Calculated properties

Al₄AsSb₃ in I4̄2m, tetragonal
functional: PBEsol
remark: doubtful
static dielectric constant: 13.1

grossite CaAl₄O₇
functional: PBEsol
static dielectric constant: 15.1
expt.: static permittivity = 8.45 (powder, microwave dielectric measurement)

KRbZnSnTe4 in I222
functional: r2SCAN
remark: doubtful
static dielectric constant: 10.5

α-PbBiVO₅, under 7.5 GPa
functional: r2SCAN
static dielectric constant: 28.7

Al₃BN₄ in P4̄3m, cubic, under 4.5 GPa
functional: PBEsol
static dielectric constant: 9.6

Al₃InS₄Se₂ in Cm, monoclinic
functional: r2SCAN
static dielectric constant: 7.0

BeZn4SeTe4 in Imm2, -1.5% biaxial strain in the (001) plane
functional: r2SCAN
static dielectric constant: 10.1

sodium lithium beryllium antimonide (NaLiBe₂Sb₂) in P3̄m1, trigonal
functional: PBEsol
static dielectric constant: 16.1

thortveitite-type Lu₂Si₂O₇, under 12 GPa
functional: r2SCAN
static dielectric constant: 8.5

lithium tantalum oxide (Li₇TaO₆) in R3, rhombohedral, ε_biax = +1.2% in the (0001) plane
functional: PBEsol
static dielectric constant: 13.4

CsHgInF6 in P312
functional: PBEsol
static dielectric constant: 6.6

cesium sodium zinc oxide (CsNaZnO₂) in C2/c, monoclinic
functional: PBEsol
static dielectric constant: 12.6

lithium rhodium sulfide (LiRhS₂) in P3̄m1, trigonal, shear strain of +4.5% between the [0001] and [11̄00] directions
functional: PBEsol
remark: doubtful
static dielectric constant: 19.5

magnesium cadmium sulfide (Mg₃CdS₄) in P4̄3m, cubic
functional: PBEsol
static dielectric constant: 7.2

lanthanum gallium oxide (LaGaO₃) in P6₃/mmc, hexagonal
functional: r2SCAN
static dielectric constant: 65.4
expt.: LaGaO3 (distorted perovskite, Pnma): static permittivity = 25

LuOF in P21/c
functional: PBEsol
static dielectric constant: 10.4

BeCd₄S₂Se₃ in Imm2, orthorhombic
functional: r2SCAN
static dielectric constant: 10.4

CaBiAsO₆ in P312, trigonal, ε_biax = +0.5% in the (112̄0) plane
functional: r2SCAN
static dielectric constant: 11.4

barium calcium lead telluride (Ba₂CaPbTe₄) in P2/m, monoclinic
functional: PBEsol
static dielectric constant: 17.7

barium gallium niobium oxide (Ba₂GaNbO₆) in Fm3̄m, cubic, ε_biax = +3% in the (111) plane
functional: r2SCAN
static dielectric constant: 66.3

AcSCl in F-43m, +0.5% biaxial strain in the (111) plane
functional: PBEsol
static dielectric constant: 12.3

strontium calcium sulfide (Sr₂CaS₃) in P3̄m1, trigonal
functional: PBEsol
static dielectric constant: 11.6

Cs2LiAuF6 in I4/mmm, +6.75% shear strain between [110] and [001]
functional: r2SCAN
static dielectric constant: 11.6

magnesium selenide (MgSe) in R3m, rhombohedral, [11̄00] axis strained uniaxially by +3%
functional: r2SCAN
static dielectric constant: 6.8